We ran HLE17 on SnB2TiO6 (#148) (under biaxial strain of +0.8% in the (11-20) plane) and found that its computed direct gap Eg,dir is 2.070 eV. When Y2W2O9 (#2) is calculated with HSE, the computed direct gap Eg,dir is 4.436 eV. When LuTaS4 (#15) (uniaxial [001] strain of +1%) is calculated with HSE12+SOC, the computed direct gap Eg,dir is 1.701 eV, the E_strain is 0.893 meV per atom and the longitudinal stress in uniaxial tension (+) or compression (−) is 1.367 GPa. We ran r²SCAN on ilmenite-type ZnSnO3 (R-3) (+1.2% uniaxial strain along [0001]) and found that its computed direct gap Eg,dir is 2.257 eV. Measurements on unstrained ZnSnO3 (R-3) find a band gap of 3.7 eV (powder, optical absorption). When B2NAs (#115) is calculated with GFN1-xTB (tight binding), the computed direct gap Eg,dir is 2.299 eV. When Pb2CaMoO6 (#12) (using the Ba2CaMoO6 cell parameters) is calculated with HISS, the computed direct gap Eg,dir is 3.296 eV. We ran DD-RSH-CAM+SOC on β-lutetium pyrosilicate (under biaxial strain of +1.5% in the (100) plane) and found that its computed direct gap Eg,dir is 8.666 eV. Experiment gives unstrained Lu2Si2O7 (C2/m) an optical gap of 7.15 eV (10 K, exciton peak in synchrotron VUV luminescence excitation). When PbMgO2 (#62) (at a pressure of 8 GPa) is calculated with vdW-DF3-opt2, the computed direct gap Eg,dir is 1.893 eV. We ran GGA-PBEsol on zinc silicate-II and found that its computed direct gap Eg,dir is 2.797 eV. As measured, Zn2SiO4 (willemite, R-3) has a band gap of 5.4 eV. When copper thiophosphate (#121) is calculated with HSE, the computed direct gap Eg,dir is 2.268 eV and the directional harmonic mean hole mass ⟨1/mh*⟩⁻¹ is 0.473 m₀. We ran HSE on ordered AlP0.25As0.75 (#160) (at a pressure of 2 GPa) and found that its computed direct gap Eg,dir is 2.980 eV. When SrHgF4 (P4/mmm) (on the lattice of CaHgF4) is calculated with AK13, the computed direct gap Eg,dir is 3.894 eV. When MgHgBeS3 (#44) (ε_biax = -4.5% in the (001) plane, all other strains zero) is calculated with HSEsol+SOC, the computed direct gap Eg,dir is 2.772 eV, the E_strain is 42.48 meV per atom and the mean biaxial stress (tension positive) is -8.299 GPa. When ordered AlP0.4As0.6 (#119) (under biaxial strain of -1% in the (110) plane) is calculated with HSE, the computed direct gap Eg,dir is 2.149 eV. We ran TASK on Na2LiInBr2Cl4 (P1) (+1.6% uniaxial strain along [100], other dimensions held) and found that its computed direct gap Eg,dir is 4.864 eV. We ran OFR2 on ThTeF2 (Pmmn) (-0.8% uniaxial strain along [001]) and found that its computed direct gap Eg,dir is 1.515 eV.